Calculated properties

| compound | symmetry | case | theory | remark | result | lab value |
|---|---|---|---|---|---|---|
| GaInAsSb (11-20) | R3m | 6.4 Å film | LDA | - | conduction band minimum below the vacuum level 4.97 eV | - |
| copper sulfide CuS | P4₂/mmc | substitutional Ag on the Cu site, 1 in 16 | PBEsol | - | density of electronic states g(E) within roughly 0.4 eV on either side of the Fermi level 0.385 states/eV per atom | - |
| MnP-type NiSi | Pnma | - | LDA | - | formation energy -0.61 eV/atom | formation enthalpy -89.9 kJ/mol, or -0.466 eV/atom (298 K) |
| tantalum tungsten carbide TaWC | P3m1 | (11-20)-oriented surface, 7.7 Å film | PBEsol | - | average nearest-neighbor distance 2.089 Å; film thickness measured between the outermost atomic centers 6.179 Å; shortest interatomic distance 2.033 Å | - |
| tetragonal TiBaO₃ | P4mm | - | PBEsol | - | lattice constant a 3.968 Å; c lattice constant 4.069 Å | a = 3.992, c = 4.038 Å (tetragonal perovskite, 300 K, high-resolution XRD) |
| ZrTiN2 | P4/mmm | P substituting for N (next to 2 Ti and 4 Zr), 1 in 16 | PBE | - | substitutional energy 3.84 eV | - |
| Sb₄Se₅S | - | sheet | HSE03 | - | conduction band minimum below the vacuum level 4.57 eV | - |
| trigonal Se | P3221 | neutral Se vacancy, 27-atom cell | PBEsol | - | mean radial displacement of the defect's first coordination shell (positive outward) -0.210 Å; maximum change in position of a host atom 0.253 Å | - |
| Ir2Pd | I4/mmm | Ni substituting for Ir, under -0.8% of biaxial strain in the (001) plane, 1 in 18 | MACE-MPA-0 (machine-learned potential) | - | substitutional energy -0.18 eV | - |
| magnesium zinc oxide Mg₃ZnO₄ | Cmmm | neutral Mg monovacancy (site 1 of 2), 32-atom cell | PBE | - | calculated maximum bandgap in the neighbourhood of the Fermi energy 3.150 eV; calculated energy of the lowest unoccupied state relative to the highest occupied state 0.000 eV | - |
| molybdenum platinum silicide MoPt₂Si₃ | Pmc2₁ | neutral Si self-interstitial, 24-atom cell | PBE | - | density of electronic states g(E) within roughly 0.4 eV on either side of the Fermi level 0.346 states/eV per atom | - |
| alpha-CrSr₂O₄ (001) | - | 18.8 Å film | SevenNet-l3i5 (machine-learned potential) | - | surface energy γ 0.54 J/m2 | - |
| Cd2SSe | R3m | P substituting for S, 1 in 7 | PBE | doubtful: the moment doesn't fit the electron count, so bands are partly filled on this k-mesh | cell spin magnetic moment 0.773 μB; largest single-site spin moment (m_max) 0.262 μB | - |
| Pd2AsPBr2 | P21 | - | LAK | doubtful: it includes the strain energy of another functional's geometry | excess enthalpy over a mechanical mixture of P212121 PdPBr and P212121 PdAsBr -16.84 meV/atom | - |
| Ir-Co compound IrCo | R-3m | (11-20)-oriented surface, 9.2 Å film | LDA | - | surface energy γ 3.29 J/m2 | - |
| Mg₄Se₃Te (010) | Cm | 8.6 Å film | PBEsol | - | conduction band minimum below the vacuum level 3.50 eV | - |